Computed values

Formula & Space group & System & Method & Remark & Result & measured \\
\hline
Ga4 S1 Se3 & C2/m, no. 12 & - & HSE06+D3(BJ) & - & calculated smallest direct gap 2.033 eV; hole mass (harmonic mean over directions) 0.367 m_e & - \\
Cd2 Hg1 S1 Se2 & Cmc2$_{1}$, no. 36 & (010) surface plane, 3.7 Å film & hybrid DFT (HSE06) & - & calculated smallest direct gap 2.312 eV & - \\
O7 Y2 Zr2 & C2/m, no. 12 & - & DFT-LDA & - & calculated smallest direct gap 4.437 eV & - \\
Ba1 F4 Mg1 & Cmc2$_{1}$, no. 36 & (010) surface plane, 7.3 Å film & DFT (PBEsol) & - & calculated smallest direct gap 6.719 eV & bulk Ba1 F4 Mg1 (Cmc21): optical gap = 9.5 eV (absorption onset from transmission and excitation spectra) \\
Ca2 Hf1 O4 & Pbam, no. 55 & (100) surface plane, 14.2 Å film & vdW-DF-C09 & - & calculated smallest direct gap 2.604 eV & - \\
As1 Cd4 I1 Se2 & I-42m, no. 121 & - & HISS & - & calculated smallest direct gap 1.542 eV & - \\
Ga5N2P3 & Imm2 & - & hybrid DFT (HSE06) & - & calculated smallest direct gap 0.909 eV & - \\
Pb4 S5 Sn1 & I4/m, no. 87 & (100) surface plane, 9.3 Å film & HISS+SOC & doubtful: the cells may differ in a second way, such as a distortion that only some of them made, so their differences needn't come from the stated change & calculated smallest direct gap 1.512 eV & - \\
F2 I1 O2 Rb1 & Pca2$_{1}$, no. 29 & (100) surface plane, 8.4 Å film & DFT (PBEsol) & - & calculated smallest direct gap 3.938 eV & - \\
O3 Sr1 Zr1 & C2/c, no. 15 & - & hybrid DFT (HSE06) & - & calculated smallest direct gap 5.828 eV & - \\
As2 Zn1 & P4$_{3}$2$_{1}$2, no. 96 & (001) surface plane, 19.3 Å film & HSEsol & doubtful & calculated smallest direct gap 2.126 eV & bulk As2 Zn1 (P21/c): band gap = 1.05 eV (a direct gap, at an unstated temperature, from exciton absorption spectra) \\
Ga1 In1 S2 & P2$_{1}$/m, no. 11 & (010) surface plane, 7.3 Å film & HISS & - & calculated smallest direct gap 2.775 eV & - \\
Ba1 Cd1 O1 Po1 & P6$_{3}$mc, no. 186 & - & hybrid DFT (HSE06) & - & calculated smallest direct gap 1.461 eV & - \\
Cu1 Na1 Te3 Zr1 & Pnma, no. 62 & (001) surface plane, 16.3 Å film & DFT (r2SCAN) & - & calculated smallest direct gap 0.420 eV & - \\
O2 Rb1 Sc1 & I-42d, no. 122 & (110) surface plane, 4.2 Å film & hybrid DFT (HSE06) & - & calculated smallest direct gap 3.697 eV & - \\
Hg3 S2 Te1 & Cc, no. 9 & (010) surface plane, 19.4 Å film & HSEsol & - & calculated smallest direct gap 0.658 eV & - \\